Na6CoS4 (P63mc): calculated and measured properties

Volume
- calculated, r2SCAN: 21.16 Å³/atom
- lab: 21.49 Å³/atom (diffraction)